{"compound": "MgCdGe", "space_group": "F-43m", "system": "ε_[111] = +2.25%, uniaxial", "method": "LDA", "atomic volume [Å3/atom]": 21.2}
{"compound": "Mg2SnZnO4", "space_group": "P2/m", "system": "under an applied pressure of 8 GPa", "method": "SCAN", "atomic volume [Å3/atom]": 10.7}
{"compound": "Sc6CoSe2", "space_group": "P-62m", "method": "GGA-PBEsol", "atomic volume [Å3/atom]": 18.8}
{"compound": "ZrO2", "space_group": "Pca21", "system": "+1.5% biaxial strain in the (010) plane", "method": "rigid-ion Morse (force field)", "atomic volume [Å3/atom]": 11.6, "experiment": "unstrained ZrO2 (Pca21): volume = 11.28 Å³/atom (diffraction)"}